revPBE0 run on Zn7HgSe7Te (space group P3m1, #156) finished: calculated lowest direct bandgap = 1.869 eV
SCC-DFTB+LJ (tight binding) run on C16H20S2 (space group P-1), at 1 GPa finished: calculated lowest direct bandgap = 2.535 eV
HSE06+D3 run on AuGaP2Se6 (space group P-31c, #163) finished: calculated lowest direct bandgap = 1.110 eV
LDA+SOC run on ZrSSe (space group P63mc) finished: calculated lowest direct bandgap = 1.005 eV
r2SCAN+D3(BJ) run on Si2H4O2SSe (space group Pc, #7), at 3 GPa finished: calculated lowest direct bandgap = 3.574 eV
GW (G0W0 from r2SCAN) run on C18H14O2S2 (space group P-1, #2) finished: calculated lowest direct bandgap = 2.539 eV
DD-r2SCANH run on C18H10Cl2O2S2 (space group P-1, #2) finished: calculated lowest direct bandgap = 2.925 eV; vs lab value: optical gap = 2.08 eV (295 K, optical spectroscopy)
HSE run on ZnHg2S2Se (space group Cmc2_1, #36), at the lattice parameters of CdHg2S2Se finished: calculated lowest direct bandgap = 0.831 eV
GGA-PBEsol run on Mg2YTaO6 (space group R3, #146) finished: calculated lowest direct bandgap = 4.446 eV
GGA-PBEsol run on Mg2Cd2HgTe5 (space group Cm, #8), ε_biax = -1% in the (001) plane finished: calculated lowest direct bandgap = 0.915 eV
HSE run on ZrMnCoSn (space group F-43m, #216) finished: calculated lowest direct bandgap = 1.483 eV, isotropic shear modulus μ (Hill approximation) = 121.1 GPa, Young's modulus (Voigt–Reuss–Hill average) = 297.0 GPa, elastic stiffness c11 = 337.4 GPa, elastic stiffness c12 = 102.6 GPa, elastic stiffness c44 = 123.6 GPa
HISS run on C2N2Se (space group Cmce, #64), at 8 GPa finished: calculated lowest direct bandgap = 4.355 eV
HSE run on K2HfClBr5 (space group I4mm, #107), at the lattice parameters of Rb2HfClBr5 finished: calculated lowest direct bandgap = 4.407 eV
GGA-PBEsol run on PbZrO3 (space group Amm2, #38) finished: calculated lowest direct bandgap = 2.852 eV
LDA run on Pb2BiInS5 (space group Cmc21), on the lattice of Ba2BiInS5 finished: calculated lowest direct bandgap = 1.432 eV
r²SCAN run on In4Ga2AlAs7 (space group C2, #5), ε_biax = -1.6% in the (001) plane finished: calculated lowest direct bandgap = 0.695 eV
HSE06+D3(BJ) run on C9H11NO3 (space group P1, #1), at 1 GPa finished: calculated lowest direct bandgap = 4.596 eV
DD-PBE0 run on LiBaSrO6At (space group F-43m) finished: calculated lowest direct bandgap = 2.907 eV
HSE run on K3NaCl8F4 (space group I4/mmm, #139) finished: calculated lowest direct bandgap = 4.050 eV, m_h* (harmonic average over directions) = 2.154 m0
GGA-PBEsol run on Ba5SnS6 (space group C2/m), +3% biaxial strain in the (100) plane, other dimensions held finished: calculated lowest direct bandgap = 2.139 eV
SCAN run on Bi2O3 (space group P-421c), +1% biaxial strain in the (001) plane, other dimensions held finished: calculated lowest direct bandgap = 1.866 eV; vs lab value: unstrained Bi2O3 (β, tetragonal, P-421c): band gap = 2.58 eV
HSE run on RbTaO3 (space group Pm-3m), on the lattice of KTaO3 finished: calculated lowest direct bandgap = 4.000 eV
MS2 run on SnWO5 (space group C2, #5) finished: calculated lowest direct bandgap = 2.633 eV
LDA run on Mg2SnS4 (space group I-42m), +2.4% biaxial strain in the (100) plane finished: calculated lowest direct bandgap = 2.074 eV; vs lab value: unstrained Mg2SnS4 (orthorhombic, Pnma): band gap = 2.05 eV (approximate)